Gd3Ni7B2 in P63/mmc; DFT (r2SCAN); density 9.44 g/cm³; energy above competing phases -14 meV/atom; cohesive energy 5.19 eV/atom; states at Fermi level 0.42 per eV per atom
Cs2AgInCl6 double perovskite in Fm-3m; DFT (r2SCAN); volume 29 Å³/atom; vs observed: volume 28.68 Å³/atom (213 K, diffraction)